- Rb2CuVS4 (Fddd): vdW-DF2 theoretical minimum direct energy gap 1.40 eV
- rhombohedral bismuth iodide: r²SCAN, corrected for spin-orbit coupling theoretical minimum direct energy gap 1.69 eV; vs experiment: smallest direct gap 1.96 eV (single crystal, spectroscopic ellipsometry)
- BaAl4Se7 (Pc), using the r2SCAN-rVV10 relaxed structure: DD-r²SCANH with spin-orbit coupling theoretical minimum direct energy gap 3.95 eV
- CdI2-type zirconium diselenide: r²SCANh theoretical minimum direct energy gap 1.95 eV; vs experiment: smallest direct gap 1.61 eV
- ferric oxychloride (FeOCl) (Pmmn), at the r2SCAN+U+rVV10 geometry: HISS theoretical minimum direct energy gap 3.78 eV
- RbY(TeO3)2 (Pnma), structure from r2SCAN relaxation: B3LYP theoretical minimum direct energy gap 4.72 eV
- LiNbO3-type lithium tantalate: HSE06+D3 theoretical minimum direct energy gap 5.56 eV; vs experiment: smallest direct gap 4.9 eV (298 K)
- RbPb2Br5 (I4/mcm), on the r2SCAN+rVV10 structure: PBEsol-1/2 theoretical minimum direct energy gap 4.41 eV; vs experiment: optical gap 3.42 eV (polarized optical absorption edge)
- sodium metasilicate (Na2SiO3) (Cmc21): BEEF-vdW theoretical minimum direct energy gap 4.32 eV
- gallium(III) arsenide (GaAs), structure from r2SCAN relaxation: QSGW theoretical minimum direct energy gap 1.74 eV; vs experiment: band gap 1.42 eV (zincblende, 300 K, spectroscopic ellipsometry)
- platinum diselenide (PtSe2) (P-3m1), structure from r2SCAN relaxation: PBE0 (remark: it relaxed far from the starting structure) theoretical minimum direct energy gap 1.86 eV
- KAg2PS4 (I-42m), structure from r2SCAN relaxation: PBE0 theoretical minimum direct energy gap 3.51 eV
- ordoñezite (zinc antimonate): B3LYP theoretical minimum direct energy gap 2.74 eV; vs experiment: optical gap 3.38 eV (the weak onset of a forbidden direct transition, at an unstated temperature, from a Tauc plot, on a single crystal)
- gillespite I (BaFeSi4O10): r2SCAN theoretical minimum direct energy gap 2.13 eV
- sodium indate (NaInO2) (R-3m): HSE06 theoretical minimum direct energy gap 3.67 eV; vs experiment: optical gap 3.85 eV (from a Tauc plot, at an unstated temperature, by diffuse reflectance, on a powder)
- cooperite (platinum monosulfide): r2SCAN theoretical minimum direct energy gap 0.62 eV; vs experiment: band gap 0.64 eV (thermal gap)